Calculated properties

MoReS4 (space group P-6m2) was studied in PW91 (remark: doubtful: it includes the strain energy of another functional's geometry), where its formation energy from the elements equals -0.6 eV atom⁻¹.

Ga2AlN3 (space group R3) (+1.2% biaxial strain in the (0001) plane) was studied in HSE06@PBE, where its theoretical energy gap equals 3.5 eV. In the lab, Ga2AlN3 (alloy, P63mc) shows a band gap of 4.09 eV (film, photoluminescence peak).

Within PET-OMat-S+D3(BJ) (machine-learned potential), Al₃Ga₅S₈ (space group P3m1) is found to have a modulus of rigidity (Hill average) of 21.97 GPa, an E_VRH of 54.62 GPa, an elastic modulus C11 of 108.2 GPa, an elastic modulus C12 of 31.82 GPa, an elastic modulus C13 of 10.98 GPa and an elastic modulus C33 of 39.90 GPa.

Within PBE0@PBE, Ge₃SiO₈ (space group Immm) (-2.4% uniaxial deformation along [100]) is found to have a theoretical energy gap of 4.8 eV.